Computed values

Task: estimate the DFT-PBE result for zinc-blende CuCl (space group F-43m).
Answer: calculated energy band gap 0.51 eV
In the lab, it shows a band gap of 3.4 eV (4 K).

Q: What does PBEsol0 give for LiF (space group Fm-3m) (-1% biaxial strain in the (111) plane)?
A: The calculated energy band gap is 12.23 eV.
Experimentally, unstrained LiF (Fm-3m) has a band gap of 13.7 eV (single crystal, optical absorption).